Computed values

| crystal | space group | case | method | remark | result | measured |
|---|---|---|---|---|---|---|
| spherocobaltite (CoCO₃) | - | - | LDA+U | not the ground state | maximum local spin moment 2.638 μ_B | - |
| ilmenite CdTiO₃ | R-3, rhombohedral | N replacing O, x_N = 16.7% | PBEsol+U | - | net spin magnetisation per cell 1 μ_B; maximum local spin moment 0.635 μ_B | - |
| Pd₂TeSe | P-6m2, hexagonal | - | GGA-PBEsol | - | density 8.941 g/cm^3; average nearest-neighbor distance 2.698 Å; mean separation ⟨d⟩ between selenium and its 6 closest neighbors 2.692 Å; mean separation ⟨d⟩ between tellurium and its 6 closest neighbors 2.717 Å | - |
| K2BrI | P4/mmm | (110) surface, 14.8 Å film | r²SCAN | - | ionization energy 5.51 eV | - |
| Cd4S3Se | P3m1 | P substituting for Se, 25% P | HSE | doubtful: the k-mesh, or the interpolation on it, may be too coarse | theoretical largest gap near EF 1.414 eV; net spin magnetisation per cell 0.000 μ_B; maximum local spin moment 0.000 μ_B | - |
| 1T-SnSe₂ | P-3m1, trigonal | - | PBE+D3(BJ) | - | unit-cell parameter a 3.835 Å; c lattice constant 5.999 Å; density 6.013 g/cm^3; average nearest-neighbor distance 2.727 Å; mean interlayer spacing ⟨d⟩ 5.999 Å | a = 3.811, c = 6.137 Å (powder X-ray diffraction), density 6.01 g/cm³ (trigonal) |
| zirconium titanium oxide ZrTi₃O₈ | Cm, monoclinic | neutral Ti vacancy (site 3 of 3), 36-atom supercell | r²SCAN | - | net spin magnetisation per cell 4 μ_B; maximum local spin moment 0.610 μ_B | - |
| Si4Ge3Sn | P3m1 | neutral Si vacancy (next to 4 Si), 32-atom cell, from the pure elements | PET-MAD-S 1.6 (machine-learned potential) | - | defect formation energy 3.05 eV | - |
| Ca₃Cu₂O₄Cl₂(101) | I4/mmm, tetragonal | film 7.6 angstroms in thickness | GGA-PBEsol | - | DOS near EF (about ±0.2 eV) 0.436 states/eV per atom | - |
| lanthanum scandium indium oxide La₄Sc₃InO₁₂ | P-1, triclinic | - | GGA-PBEsol | - | volume 13.3 Å^3/atom | - |
| TlI | Cmcm | sheet, 1 layer | LDA | - | electron affinity χ 2.90 eV | TlI (Cmcm): electron affinity 3 eV |
| Ga₂BAs₃ | P3m1, trigonal | neutral B interstitial, 24-atom cell, μi = μi(pure element) | r²SCAN | doubtful | defect formation energy 2.27 eV | - |
| V3Co | Pm-3n | - | GGA-PBEsol | - | DOS near EF (about ±0.4 eV) 0.984 states/eV per atom | - |
| La₂SSe₂ | P-6m2, hexagonal | neutral La vacancy (3-fold site), 35-atom supercell | GGA-PBE | - | average outward breathing displacement of the defect's nearest neighbours -0.231 Å; maximum change in position of a host atom 0.445 Å | - |
| intermetallic AgCuNiSn | F-43m, cubic | - | GGA-PBE | - | frequency of the lowest Γ-point optical mode (negative values denote imaginary frequencies) 122.3 cm^-1 | - |
| TaWSe4 | C2/m | sheet, 1 layer | PBE+D3(BJ) | - | E_form -0.54 eV atom⁻¹ | - |
| Bi₂Sb₂Se₃Te₃ | Cm, monoclinic | atomically thin sheet, N = 2 layers | PBE+D3(BJ) | - | cleavage energy Ecl 0.44 J/m² | - |
| magnesium zinc oxide Mg₂ZnO₃ | Immm, orthorhombic | (001) facet, film 9.0 angstroms in thickness | GGA-PBEsol | - | electron affinity χ 3.02 eV | - |
| Al₂AsBi(11-20) | R3m, rhombohedral | film 4.2 angstroms in thickness | PBE+D3 | - | electron affinity χ 3.32 eV | - |
| tungsten molybdenum nitride WMo₃N₄ | P-3m1, trigonal | neutral Mo vacancy (site 2 of 2), 32-atom cell, μi = μi(pure element) | GGA-PBE | - | defect formation energy -0.12 eV | - |
| Mo | - | (110)-oriented film, roughly 9 Å in thickness, outermost Mo sites occupied by W | GGA-PBE | - | DOS near EF (about ±0.2 eV) 0.750 states/eV per atom | - |
| gamma-LiBO₂(110) | - | film 4.5 angstroms in thickness | PW91 | - | electron affinity χ 1.19 eV | - |
| tetragonal WSi2 | I4/mmm | (110) surface, 4.6 Å film | GGA-PBE | - | work function φ 4.40 eV | WSi2 (I4/mmm): work function 4.7 eV (approximate mid-value of reported values) |
| strontium palladium germanide SrPd₂Ge₂ | I4/mmm, tetragonal | (100) facet, film 6.5 angstroms in thickness | GGA-PBEsol | - | DOS near EF (about ±0.2 eV) 0.510 states/eV per atom | - |